Calculated properties

When tetragonal LuZnGa2 in P4/mmm is calculated with HSE06, the volume is 18.2 Å³ per atom.
When Ca4GeSe5 in I4 is calculated with HSE06, the volume is 25.8 Å³ per atom.
We ran HSE12s on LaLuP2 in P4/mmm and found that its volume is 24.8 Å³ per atom.
We ran r2SCAN+rVV10 on tetragonal NiPtAl2 in P4/mmm (uniaxially strained by +0.8% along [001]) and found that its volume is 13.1 Å³ per atom.
We ran PBEsol on In2SnTeO8 in Cmmm (at 2 GPa) and found that its volume is 12.3 Å³ per atom.
When monoclinic BaSr2WO6 in C2/m is calculated with PBEsol, the volume is 15.6 Å³ per atom.
When trigonal Cs2LiAlH6 in P-3m1 is calculated with PET-MAD-S 1.6 (machine-learned potential), the volume is 16.3 Å³ per atom.
We ran r²SCAN on orthorhombic HfO2 in Pmn21 and found that its volume is 11.1 Å³ per atom. In experiments on HfO2 (P21/c), the volume is 11.53 Å³/atom (diffraction).
When tetragonal FrRb2TaO4 in I-42m (+1% isotropic strain within the (001) plane) is calculated with PBEsol, the volume is 23.5 Å³ per atom.
When orthorhombic BSeCl in Amm2 is calculated with PET-OMAD-S+D3(BJ) (machine-learned potential) (remark: doubtful: it relaxed to a cell whose proportions differ from the given one's by over 8%), the volume is 22.4 Å³ per atom.
We ran PBEsol on rhombohedral Ca2SSe in R-3m (uniaxially strained by +0.75% along [0001]) and found that its volume is 23.8 Å³ per atom.
When trigonal MgZn5Te6 in P-31m is calculated with LDA, the volume is 23.1 Å³ per atom.
When cubic Cs2RbAsF6 in Fm-3m (uniaxially strained by -0.8% along [110]) is calculated with mBEEF, the volume is 21.5 Å³ per atom.
When Cd3MgSe2Te2 in P3m1 is calculated with PET-OMat-S (machine-learned potential), the volume is 32.6 Å³ per atom.
When Ba2SrIn2P4 in C2/m is calculated with PBE0, the volume is 28.2 Å³ per atom.
We ran r²SCAN on monoclinic PtCuZn4 in C2/m and found that its volume is 13.6 Å³ per atom.
When monoclinic LiSeO3F in C2/m is calculated with r2SCAN+D4, the volume is 13.5 Å³ per atom.
When tetragonal TaNbMo6 in P4/mmm is calculated with PET-MAD-S 1.6 (machine-learned potential), the volume is 16.2 Å³ per atom.
We ran r2SCAN+rVV10 on rhombohedral GaSb3Se4Te2 in R3m (+1.6% isotropic strain within the (0001) plane) and found that its volume is 27.8 Å³ per atom.
When AuInSn2 in P4/mmm is calculated with r²SCAN, the volume is 24.4 Å³ per atom.
When orthorhombic K2Li2TiS4 in C222 is calculated with SCAN+rVV10, the volume is 23.5 Å³ per atom.
We ran HISS on MAX-phase Ti2AlN (uniaxially strained by -2% along [1-100]) and found that its volume is 12.6 Å³ per atom.
We ran PBEsol on trigonal In4Al2PBi5 in P3m1 and found that its volume is 33.7 Å³ per atom.
When Ti2MoS4Se2 in P-6m2 is calculated with HSE06+D3(BJ), the volume is 18.8 Å³ per atom.
We ran mBEEF on orthorhombic MgPtPdSi in Pmmm and found that its volume is 14.1 Å³ per atom.
We ran HSE06 on InAl2PSb2 in Cm and found that its volume is 28.0 Å³ per atom.
When Ag2AuIn in P4/mmm is calculated with PBEsol, the volume is 17.8 Å³ per atom.
We ran LDA on orthorhombic Mg2HgZnTeSe3 in Pmm2 and found that its volume is 26.4 Å³ per atom.
When InBi in P4/nmm (+0.8% biaxial strain in the (001) plane) is calculated with PBEsol, the volume is 29.3 Å³ per atom. Measurements on unstrained InBi (P4/nmm) find a volume of 29.88 Å³/atom (diffraction).
When monoclinic CsTaOBr4 in C2 is calculated with PBEsol, the volume is 29.9 Å³ per atom.
When rhombohedral Cu2TeBr6 in R-3 is calculated with r2SCAN+D3(BJ), the volume is 28.0 Å³ per atom.
When trigonal ScInN2 in P3m1 (P = 8 GPa) is calculated with r²SCAN, the volume is 14.2 Å³ per atom.